Computed values

When VReS2Te2 (P-6m2) (-0.75% biaxial strain in the (0001) plane) is calculated with PBE+D3(BJ), the average volume per atom is 18.5 Å³ per atom.
When ordered In0.375Ga0.25Al0.375N (P3m1) is calculated with DFT (r2SCAN), the average volume per atom is 12.6 Å³ per atom.
We ran hybrid DFT (HSE06) on ordered Hf0.25Ti0.75O2 (C2/m) and found that its calculated band gap E_g is 3.42 eV.
When an atomically thin sheet of tantalum disulphide is calculated with DFT (PBE) (remark: without LO-TO splitting), the highest phonon wavenumber at q = 0 (without LO–TO splitting) is 386 cm^-1.
We ran MEAM (force field) on NiMn (R-3m) (-1.5% biaxial strain in the (0001) plane) and found that its strain energy per atom is 5.184 meV per atom and its average in-plane normal stress (+ tensile, − compressive) is -4.917 GPa.
We ran DFT (PBE) on ordered KTa0.5Nb0.5O3 (R3m) and found that its average volume per atom is 13.2 Å³ per atom.
We ran LAK on Ga3PAs2 (I-4m2) (on the lattice of Al3PAs2) and found that its electron effective mass m* is 0.09 m_e.
When trititanium pentaoxide (C2/m) is calculated with DFT (LDA), the calculated band gap E_g is 0.00 eV. In the lab, it shows a band gap of 0.14 eV.
When ordered In0.5Ga0.25Al0.25P (P-4m2) (+1% biaxial strain in the (001) plane) is calculated with GW (G₀W₀@PBE), the calculated band gap E_g is 1.92 eV. In the lab, unstrained In0.5Ga0.25Al0.25P (alloy, F-43m) shows a band gap of 2.25 eV (disordered alloy, at direct-indirect crossover composition).
We ran SevenNet-0 (machine-learned potential) on PdZr3Ni2Si3 (P3m1) and found that its bulk elastic modulus is 136 GPa.
When Ga2AlAs2Sb (P3m1) is calculated with PET-OMat-S (machine-learned potential), the average volume per atom is 25.7 Å³ per atom.
When TiTa2Si6 (C222) is calculated with DFT (PBEsol), the E_form is -0.63 eV per atom.
When Ga4TeSe2S (Cm) (+2.4% biaxial strain in the (001) plane) is calculated with HSE06@PBE, the calculated band gap E_g is 1.06 eV.
When Ba2ZrTiO6 (Amm2) (+1.12% shear strain between [010] and [100]) is calculated with PBE+U, the calculated band gap E_g is 2.92 eV. Experiment gives unstrained Ba2ZrTiO6 (alloy, Pm-3m) a band gap of 3.3 eV (diffuse reflectance).
We ran DFT (PBE) on Co2MoVSb4 (P-6m2) and found that its DOS within ~0.2 eV of E_F is 0.675 states/eV per atom.
When ordered Zr0.5Ti0.5Si (Pmmn) is calculated with DFT (PBEsol), the longest Zr–neighbour distance in the first coordination sphere is 3.029 Å.